Simulation summary

CuPt4 (I4/m, No. 87), biaxial ε_∥ = -1.6%, (001) plane
functional: r²SCAN
unit cell dimension a: 6.034 Å
c: 3.984 Å
volumetric mass density: 19.32 g/cm³
avg. NN distance r_NN: 2.663 Å
distance from copper to the closest atom in its first coordination shell: 2.663 Å
distance from copper to the furthest atom in its first coordination sphere: 2.766 Å

BWO (Aea2, No. 41)
functional: r²SCAN
unit cell dimension a: 5.496 Å
b: 16.56 Å
c: 5.518 Å
volumetric mass density: 9.228 g/cm³
avg. NN distance r_NN: 1.980 Å
distance from oxygen to the furthest atom in its first coordination sphere: 2.764 Å
experiment: Bi2WO6 (Aea2): a = 5.461 Å (nanostructure, powder XRD, on the paper's own axes); Bi2WO6 (Pca21): density = 9.5 g/cm³

HfRhPdSn (F-43m), on the lattice of HfRhNiSn
functional: r²SCAN
density of states within about 0.2 eV of the Fermi energy: 0.519 states/eV per atom
mean magnitude of the group velocity on the Fermi surface: 4.310 10⁵ m/s
Drude plasma energy ħω_p averaged over directions: 3.928 eV
directionally averaged resistivity–mean free path product: 14.38 10⁻¹⁶ Ω m²

Ba2BrInO3 (P4/nmm, No. 129)
functional: GAM
remark: doubtful: it includes the strain energy of another functional's geometry
formation energy per atom: -2.0 eV/atom